DFT results

According to r2SCAN+rVV10, IrTeI [P42/mmc] has a magnetic moment per atom of 0.00 μB/atom. At the PBE level, lead nickel fluoride (PbNiF₆) [R3̄, #148] shows a magnetic moment per atom of 0.00 μB/atom. According to r2SCAN+rVV10, potassium calcium iron arsenide (KCaFe₄As₄) [P4/mmm, #123] has a magnetic moment per atom of 0.00 μB/atom. According to r2SCAN+U, cadmium cobalt oxide (Cd₂CoO₄) [Imma, #74] has a magnetic moment per atom of 0.00 μB/atom. According to r2SCAN, manganese cobalt tin antimonide (Mn₂Co₄SnSb) [P4/mmm, #123] has a magnetic moment per atom of 1.38 μB/atom. When Co2MnSn0.5Sb0.5 (alloy, Fm-3m) is measured, the saturation moment per atom is 1.315 μB (5 K, SQUID). At the r2SCAN level, SrNiSbH [Pnma, #62] shows a magnetic moment per atom of 0.00 μB/atom. At the r2SCAN level, the Sc-Fe-Ir compound Sc₂FeIr₃ [P6₃/mmc, #194] shows a magnetic moment per atom of 0.00 μB/atom. According to r2SCAN, manganese iron aluminum sulfide (Mn₃Fe₈AlS₁₆) [P4̄m2, #115] has a magnetic moment per atom of 0.86 μB/atom.